Calculated properties

| Compound | Symmetry | System | observed | Method | Remark | Calculated band gap [eV] |
|---|---|---|---|---|---|---|
| gamma-CuBr | - | using the r²SCAN-relaxed structure | band gap = 2.94 eV (298 K) | CAM-B3LYP | - | 5.08 |
| 2H-MoSe₂ | P6₃/mmc, hexagonal | cell and ions relaxed in r2SCAN+rVV10 | band gap = 1.1 eV (indirect) | evGW0 | - | 1.31 |
| Ga₄BaSe₇ | Pc, monoclinic | cell and ions relaxed in r2SCAN+rVV10 | band gap = 2.64 eV | G₀W₀@r2SCAN | - | 3.10 |
| buetschliite (K₂CaC₂O₆) | - | - | - | AM05 | - | 4.50 |
| beta-Ge₃N₄ | P6₃/m, hexagonal | - | - | r²SCAN | - | 2.59 |
| alpha-Sn₂Hg₃K₂S₈ | - | cell and ions relaxed in r2SCAN+rVV10 | band gap = 2.39 eV (α, orthorhombic) | evGW0 | - | 2.67 |
| K3NaSn3Se8 | P4/nbm | - | K3NaSn3Se8 (tetragonal): band gap = 2.2 eV | HSE | - | 2.48 |
| orthorhombic CaGeO₃ perovskite | - | - | - | PBE+D3 | - | 2.25 |
| sperrylite (PtAs₂) | - | - | band gap = 0.5 eV (ceramic, thermal gap, approximate, resistivity vs temperature) | RPBE | - | 0.00 |
| perovskite ZrBaS₃ | Pnma, orthorhombic | cell and ions relaxed in r2SCAN+rVV10 | band gap = 1.78 eV (powder, diffuse reflectance) | HSE | - | 1.81 |
| NaH₃Se₂O₆ | P2₁/c, monoclinic | using the r²SCAN-relaxed structure | optical gap = 4.9 eV (single crystal, 298 K, approximate value, optical absorption edge) | DD-RSH-CAM with spin-orbit coupling | - | 8.08 |
| sulvanite VCu₃S₄ | P-43m, cubic | using the r²SCAN-relaxed structure | band gap = 1.55 eV (powder, optical spectroscopy) | TASK | - | 1.32 |
| CuHgSe₂O₆ | P2₁/c, monoclinic | - | - | revTPSS | - | 1.22 |
| AlSb | - | - | band gap = 1.6 eV (300 K) | DFT-LDA | - | 1.12 |
| eulytine (Bi₄Si₃O₁₂) | - | - | optical gap = 4.35 eV (single crystal, transmission cut-off wavelength) | vdW-DF-cx | - | 4.02 |
| zinc-blende GaP | F-43m | - | band gap = 2.25 eV (zincblende, indirect) | PBE0 | - | 2.94 |
| AuRbI₃ | C2/m, monoclinic | cell and ions relaxed in r2SCAN+rVV10 | band gap = 1.11 eV (distorted double perovskite, monoclinic, powder absorption spectroscopy) | DD-r2SCANH | without spin–orbit coupling, which may invert its bands | 0.95 |
| 3R-InAgO₂ | - | using the r²SCAN-relaxed structure | band gap = 1.9 eV (α, delafossite) | G₀W₀@r2SCAN | - | 1.90 |
| PdTe2 | P-3m1 | on the r2SCAN+rVV10 structure | band gap = 0 eV (C6, a metal, no gap) | r2SCAN+DMFT at 600 K with a fixed double counting, paramagnetic | - | 0.00 |
| Hg₃Bi₂S₂Cl₈ | C2/m, monoclinic | - | band gap = 3.26 eV (optical measurement) | HSE06, corrected for spin-orbit coupling | - | 3.52 |
| AgIO₃ | Pca2₁, orthorhombic | cell and ions relaxed in r2SCAN+rVV10 | band gap = 3.4 eV (approximate value) | CAM-B3LYP | - | 6.94 |
| minium (Pb₃O₄) | - | - | band gap = 2.1 eV (n-type) | HSE06+D3 | - | 2.18 |
| VInO₄-III | - | - | - | HSE | - | 4.83 |
| spinel Sn₃N₄ | - | - | band gap = 1.6 eV (γ, spinel, direct, approximate) | HSEsol | - | 1.91 |